| crystal | space group | case | theory | result | measured |
|---|---|---|---|---|---|
| monoclinic NbAsI | Cm, monoclinic | - | r²SCAN | calculated VBM–CBM gap 0.00 eV | - |
| tetragonal MgZnF₄ | I4₁md, tetragonal | - | PET-MAD-S 1.6+D3(BJ) (machine-learned potential) | K_0 109 GPa | - |
| Al2PAs | R3m | - | LDA | ε_∞ (isotropic average) 9.038; orientationally averaged refractive index in the long-wavelength limit 3.006; Δn (n_e − n_o) 0.000 | - |
| orthorhombic SiGeO₄ | C222₁, orthorhombic | - | HSE | calculated VBM–CBM gap 6.11 eV | - |
| orthorhombic In₃AlAs₂PSb | Amm2, orthorhombic | - | r²SCAN | mixing energy relative to In₃AlP₃Sb and In₃AlAs₃Sb in the Amm2 structure 2.207 meV/atom | - |
| monoclinic Sn₂Si₃C₄Ge | Cm, monoclinic | - | r²SCAN | density of states within about 0.4 eV of the Fermi energy 0.089 states/eV per atom | - |
| cubic MnNi₂In | Fm3̄m, cubic | V_{Mn}⁰, 32-atom supercell, elemental reference states | PET-OMat-S (machine-learned potential) | formation energy E_f 1.48 eV | - |
| hexagonal Na₆GeSe | P6̄m2, hexagonal | - | GGA-PBE | density of states within about 0.4 eV of the Fermi energy 0.270 states/eV per atom | - |
| rhombohedral LiAg₂In₂ | R3̄m, rhombohedral | - | r²SCAN | density of states within about 0.4 eV of the Fermi energy 0.229 states/eV per atom | - |
| orthorhombic ZrTiSi₂(010) | Pmc2₁, orthorhombic | film thickness 10.3 Å | LDA | density of states within about 0.2 eV of the Fermi energy 0.734 states/eV per atom | - |
| tetragonal Fe₂CoPd | P4/mmm, tetragonal | - | EAM (force field) | K_0 159 GPa | - |
| orthorhombic YSc₃In₂N₆ | Pmmm, orthorhombic | - | GGA-PBEsol | formation energy per atom -1.24 eV/atom | - |
| monoclinic SnGeO₄ | P2, monoclinic | - | rigid-ion Morse (force field) | cell volume per atom 18.5 Å^3/atom | - |
| Ag (silver) | - | film, in (0001) orientation,, thickness ≈ 10 Å, In substituted for the outermost Ag | GGA-PBEsol | average nearest-neighbor distance ⟨d_NN⟩ 2.865 Å; distance between the outermost atomic planes 7.481 Å; separation between a replacement atom and the closest atom in the rest of the thin film 3.040 Å | - |
| orthorhombic GeSi₅ | Imm2, orthorhombic | V_{Si}⁰ (next to 4 Si), Si-rich limit, 30-atom supercell | PET-MAD-S 1.6 (machine-learned potential) | formation energy E_f 4.03 eV | - |
| SnSi2Ge3 | Pmn21 | - | r²SCAN | cell volume per atom 23.6 Å^3/atom | - |
| WSSe | P-3m1 | sheet, 3 layers | HSE | calculated VBM–CBM gap 1.43 eV | WSSe (P3m1): optical gap = 1.89 eV (film, 1 layer, 4 K, reflectance contrast and photoluminescence) |
| CoCu3 | P4/mmm | (110) surface, 3.5 Å film | GGA-PBEsol | workfunction 4.78 eV | - |
| beta-gallium(III) selenide(010) | - | film thickness 17.5 Å | GGA-PBEsol | calculated E_g (direct) 1.262 eV | bulk Ga2Se3 (Cc): band gap = 2.28 eV (optical absorption edge) |
| rhombohedral CsRbH₂ | R3̄m, rhombohedral | - | MACE-MPA-0 (machine-learned potential) | Hill-averaged shear modulus G_H 8.92 GPa; Hill-averaged Young's modulus 22.39 GPa; C11 25.94 GPa; C12 9.09 GPa; C13 10.26 GPa; C33 26.34 GPa | - |
| InGaNSb | R3m | (11-20) surface, 3.9 Å film | LDA | ionization potential (IP) 5.14 eV | - |
| monoclinic HfZrO₄ (HZO) | P2₁, monoclinic | (100) face, film thickness 10.1 Å | GGA-PBEsol | surface energy per unit area 1.89 J m⁻² | - |
| RhIrO4 | Cmmm | neutral O vacancy (next to 1 Ir and 2 Rh), 24-atom cell | GGA-PBE | density of states within about 0.4 eV of the Fermi energy 0.557 states/eV per atom | - |
| orthorhombic WMo₃(010) | Cmmm, orthorhombic | film thickness 6.7 Å | WC | workfunction 4.52 eV | - |